Calculated properties

| formula | space group | experimental value | functional | volume [Å³ per atom] |
|---|---|---|---|---|
| monoclinic C6H8ClNO | P21/c | volume = 9.97 Å³/atom (173 K, diffraction) | r2SCAN+rVV10 | 9.5 |
| cubic SnPdGe | F-43m | - | r2SCAN meta-GGA | 20.4 |